DFT results

CsNaCd2As2 in P-3m1; TASK; hole effective mass (harmonic mean over directions) 0.156 m₀
CdZn3S4 in Amm2; DFT-PBEsol; calculated direct band gap 1.602 eV [measured: Cd0.25Zn0.75S (alloy, P63mc): band gap = 3.2 eV (film, optical absorption)]
monoclinic FrAu<sub>2</sub>CuSe<sub>2</sub> in C2/m; DFT-r2SCAN; static dielectric constant ε<sub>0</sub> 7.5
monoclinic In<sub>2</sub>CuGa<sub>3</sub>O<sub>6</sub> in C2/m, +1.5% biaxial strain in the (001) plane; DFT-r2SCAN; DOS near E<sub>F</sub> (about ±0.4 eV) 0.203 states/eV per atom; energy difference ΔE with respect to the unstrained lattice 5.179 meV atom⁻¹; mean biaxial stress (tension positive) 4.458 GPa
orthorhombic Ca<sub>3</sub>YLu<sub>2</sub>Ni<sub>6</sub> in Cmmm; vdW-DF-cx; calculated bandgap 0.00 eV
monoclinic ordered AgScS<sub>1.5</sub>Se<sub>0.5</sub> in C2, +1% biaxial strain in the (001) plane; DFT-PBEsol; energy difference ΔE with respect to the unstrained lattice 0.632 meV atom⁻¹; mean biaxial stress (tension positive) 0.427 GPa
monoclinic BiSbSTe<sub>2</sub> in Cm, -2% uniaxial strain along [010]; HSE06+D3(BJ); calculated bandgap 0.86 eV
monoclinic ordered Sn<sub>0.5</sub>Ge<sub>0.5</sub>S<sub>0.75</sub>Se<sub>0.25</sub> in Cm; DFT-r2SCAN (remark: doubtful: it relaxed to a cell whose proportions differ from the given one's by over 8%); softest optical mode frequency at q = 0 (negative if unstable) 57.24 cm⁻¹
B4P2AsSb in P-4m2; DFT-HSE06; V/N 13.5 Å3/atom
rhombohedral SrBi<sub>2</sub>In<sub>2</sub>O<sub>7</sub> in R32; AM05; calculated bandgap 2.87 eV
PbB2ZrS6 in R-3; DFT-PBEsol; bulk elastic modulus 57 GPa
trigonal ordered Nb<sub>0.5</sub>Ta<sub>0.5</sub>SiC<sub>2</sub> in P3m1, -0.8% uniaxial strain along [11-20]; DFT-r2SCAN; DOS near E<sub>F</sub> (about ±0.2 eV) 0.350 states/eV per atom; energy difference ΔE with respect to the unstrained lattice 0.886 meV atom⁻¹; stress along the uniaxial loading direction (positive for tension) -2.833 GPa
tetragonal YGeS in P4/nmm; r2SCAN+SOC; E<sub>f</sub> -1.55 eV/atom
trigonal PbGe<sub>8</sub>Si<sub>3</sub> in P3m1, at 4 GPa; DFT-PBEsol (remark: without LO-TO splitting); top zone-centre optical mode 401 cm⁻¹
tetragonal TaCu<sub>3</sub> in P4/mmm; DFT (LDA); E<sub>f</sub> 0.07 eV/atom
rhombohedral ordered In<sub>0.5</sub>Al<sub>0.5</sub>Sb in R3m, -0.75% biaxial strain in the (0001) plane; B3PW91; calculated direct band gap 1.390 eV